## Co2Mn3O8 (Pmn21), (010) facet, against: water
r2SCAN meta-GGA results
remark: a learned potential puts a cut that couldn't be used 0.15 J/m² lower
ionization potential (semilocal DFT): 6.18 eV
semilocal electron affinity χ = E_vac − EC: 5.31 eV

## chalcopyrite CdSb2Sn
the relaxation of a second structure type (r2SCAN+rVV10) results
DFT band gap change on transformation to the α-NaFeO2-type structure: 0.00 eV
V(α-NaFeO2 type)/V(original phase) − 1: -20.5 %

## double perovskite barium magnesium tungstate (Fm-3m)
G0W0 with the Bethe-Salpeter equation (from r2SCAN) results
theoretical G0W0+BSE optical gap: 3.73 eV
energy of the lowest-lying direct excitonic state at the G₀W₀+BSE level: 3.79 eV
theoretical binding energy of the exciton associated with the optical gap: 1.04 eV

## BaS4SiSr (P21/m), (10-1) facet
r2SCAN+rVV10 results
E_surf: 0.41 J/m²

## Sr3AsN (Pm-3m)
AFQMC on the volume (with the RPA's size correction) results
bulk modulus from auxiliary-field quantum Monte Carlo: 51.9 GPa
AFQMC equilibrium volume: 26.19 Å^3/atom
relative AFQMC correction to the equilibrium volume: -0.5 %

## orthorhombic perovskite CaO3V
HSE06 hybrid DFT results
net magnetization: 0.00 μB per atom

## Ba3Sb2O8 (R-3m)
HSE06 hybrid DFT results
theoretical E_gap: 4.67 eV

## AgCaMg (Pnma)
r2SCAN meta-GGA results
shear modulus: 16.8 GPa
Young's modulus: 44.4 GPa

## Be3Zr (Pmmn)
r2SCAN meta-GGA results
enthalpy of formation: -0.19 eV atom⁻¹

## Ca3Pd20Ge6 (Fm-3m)
r2SCAN meta-GGA results
enthalpy of formation: -0.60 eV atom⁻¹

## cobalt antimony sulfide (P213)
HSE06 hybrid DFT results
theoretical minimum vertical gap between the valence and conduction bands: 1.58 eV
theoretical band gap in the presence of spin-orbit coupling: 1.33 eV
observed: CoSbS (Pbca): optical gap 0.62 eV (roughly, below 200 K, by extrapolating the optical absorption edge, on a single crystal), band gap 0.69 eV (undoped, from high-temperature resistivity, Arrhenius fit of resistivity)

## NbSe4 (P4/mcc), (100) facet
r2SCAN meta-GGA results
E_surf: 0.12 J/m²